Computed values

| compound | space group | case | theory | result | experiment |
|---|---|---|---|---|---|
| LiNaAl2S4 | I-4 | - | PET-MAD-S 1.6 (machine-learned potential) | isotropic shear modulus μ (Hill approximation) 18.14 GPa; Young's modulus E in the Hill approximation 47.80 GPa; second-order elastic constant C11 71.09 GPa; second-order elastic constant C12 28.41 GPa; second-order elastic constant C13 37.71 GPa; second-order elastic constant C33 47.71 GPa | - |
| Cs2K2ZnAs2 | R-3m | - | TPSS | calculated Eg^dir 1.186 eV | - |
| NiAu2Zn3 | P4/mmm | - | r2SCAN+SOC | DOS within ~0.2 eV of EF 0.335 states/eV per atom | - |
| fcc zirconium | - | - | DFT-PBEsol | calculated electronic band gap 0.00 eV | Zr (P63/mmc): band gap 0 eV (a metal, no gap) |
| Nb3Cu2AuZn6 | Cmmm | - | hybrid DFT (HSE06) | formation enthalpy -0.14 eV atom⁻¹ | - |
| Mo2Ru2CoIrSi6 | Fmm2 | - | DFT-PBEsol | lowest zone-center optical phonon frequency (negative if imaginary) 118.3 cm-1 | - |
| In2Ga3AlNP5 | Cm | - | DFT (r2SCAN) | nearest-neighbor distance averaged over In atoms 2.387 Å; nearest-neighbor distance averaged over Ga atoms 2.104 Å | - |
| Fe2Co | I4/mmm | at 16 GPa | hybrid DFT (HSE06) | mean atomic volume 11.0 Å3/atom | - |